formula, symmetry, case, theory, remark, calculated band gap [eV], experiment
(100)-oriented tetragonal BaCu2As2 surface, I4/mmm, 8.4 Å thin film, rev-vdW-DF2, -, 0.0, -
KF, Fm-3m, "(110) surface, 15.0 Å film", HSE06@PBE, -, 6.7, bulk KF (Fm-3m): band gap 11.0 eV
monoclinic In3Ga2AlP6, C2, -, HSE06@PBE, -, 2.0, -
ytterbium telluride, -, "(001)-oriented slab, ≈12-Å-thick layer", r²SCAN, 4f levels left out, 1.8, -
tetragonal Li2Mg2AsP, P-4m2, -, rev-vdW-DF2, -, 1.3, -
monoclinic Bi3SbS3Te3, Cm, -, HSE06@PBE, -, 1.1, -
ScGaO3, R3c, -, GW (G0W0@PBEsol), -, 5.7, -
cubic diamond (carbon), -, "(110) face, H-passivated thin film, t = 3.8 Å", HSE06, -, 3.6, "bulk C (diamond, Fd-3m): band gap 5.48 eV (0 K)"
PdZn, R-3m, -, LDA, -, 0.0, -
tetragonal RbNaMg2F6, P4/mmm, -, HSE06, -, 8.6, -
Ga4SeS3, Cm, -, HSE03, -, 2.1, -
monoclinic Na4SiGeS4O2, Cm, -, PBEsol, -, 2.5, -
cubic mercury, Im-3m, -, WC, -, 0.0, "Hg (solid, R-3m): band gap 0 eV (a metal, no gap)"
rhombohedral BiInSe3, R3m, "freestanding sheet, 3-layer-thick film", LDA, -, 0.5, "BiInSe3 (alloy, R-3m): band gap 0.85 eV (film, optical)"
monoclinic Hf3ZrS4Se4, Pm, -, HSE06, -, 1.0, -
BaAl4, I4/mmm, "(100) surface, 11.4 Å film", PBE, -, 0.0, -
cubic KLaTi2O6, Fm-3m, -, HSE06, -, 3.2, -
Bi2O2Se, I4/mmm, "(100) surface, 3.9 Å film", LDA, -, 1.5, -
Sc2In3AlN6, C2/m, "(010) surface, 14.4 Å film", PBEsol, -, 0.4, -
cubic PaS2, Fm-3m, -, HSE06, -, 0.0, -
triclinic SnSi2GeO8, P-1, -, PBE0@PBE, -, 5.3, -
(100)-oriented tetragonal zirconia surface, P4_2/nmc, 7.2 Å thin film, HSE03, "doubtful: the cells may differ in a second way, such as a distortion that only some of them made, so their differences needn't come from the stated change", 4.9, "bulk ZrO2 (tetragonal, P42/nmc): band gap 5.8 eV"
(0001)-oriented rhombohedral Ti3N2 surface, R-3c, 9.5 Å thin film, r2SCAN+rVV10, -, 0.0, -
monoclinic lithium metavanadate, C2/c, -, HSE06, -, 3.9, -
Ba4ZrTiSn2O12, I4/mmm, -, SCAN, -, 2.7, -
beta-PtI2, P21/c, "(001) surface, 10.0 Å film", HSE06@PBE, -, 1.1, -
FeSi-type RuSi, P213, "(001) surface, 16.6 Å film", PBE0, -, 0.0, bulk RuSi (P213): band gap 0.31 eV (activated resistivity)
orthorhombic tin monosulfide, Pnma, -, SCAN, -, 0.8, band gap 1.1 eV
(001)-oriented rock salt tantalum carbide surface, -, 9.0 Å thin film, revPBE, -, 0.0, -
(10-10)-oriented trigonal Mg3Zn2CdO6 surface, P31m, 10.0 Å thin film, PBE+D3, -, 1.7, -
(001)-oriented B32 sodium thallide surface, -, 13.4 Å thin film, PBE, -, 0.0, -
KLiZnS2, I-4m2, "(100) surface, 5.9 Å film", PBE0@PBE, -, 3.1, -